Benchmark for Rb2NaZn2H5C4O14 (P21/c)

### Volume
| source | value | notes |
|---|---|---|
| r²SCAN | 11.12 Å³/atom | calculated |
| r2SCAN+rVV10 | 10.84 Å³/atom | calculated |
| expt. | 11.19 Å³/atom | diffraction |